First-principles data

GLLB-SC gives chalcopyrite cadmium silicon arsenide (space group I$\bar{4}$2d) an electron effective mass m* of 0.07 mₑ. DFT (PBEsol) predicts that a 2D slab of antimony trisulfide (uniaxial strain of +2% in the sheet plane, transverse to the shortest primitive vector, no Poisson relaxation) (remark: doubtful: the k-points may have missed a band edge, or a crossing of bands) has a m$_{h}$* (harmonic average over directions) of 2.056 mₑ. HSEsol predicts that La$_{2}$Sb$_{2}$TeSe (space group P2$_{1}$/m) (at 3 GPa) has a calculated energy gap of 0.0 eV. DFT (r2SCAN) predicts that LiBaLaTeO$_{6}$ (space group F$\bar{4}$3m) (at 4 GPa) has a calculated direct band gap of 4.117 eV. DFT (PBE) predicts that Li$_{2}$FeCoP$_{2}$ (space group P$\bar{4}$m2) (biaxial ε$_{∥}$ = +0.5%, (001) plane) has a lattice strain Δd/d$_{0}$ of the (001) planes of -0.292 %. DFT (PBEsol) gives CoAu$_{2}$In$_{3}$ (space group P3m1) (remark: doubtful) a D(E) averaged from about 0.2 eV below to about 0.2 eV above E$_{F}$ of 0.692 states/eV per atom. PW91 predicts that Sn$_{2}$InAl$_{3}$O$_{8}$ (space group Cm) has an electron effective mass m* of 0.33 mₑ. Experiment gives NiSi (Pnma) a formation enthalpy of -86.3 kJ/mol. DFT-LDA gives nickel monosilicide (space group P6$_{3}$/mmc) (remark: doubtful: it includes the strain energy of another functional's geometry) a formation energy from the elements of 0.0 eV per atom.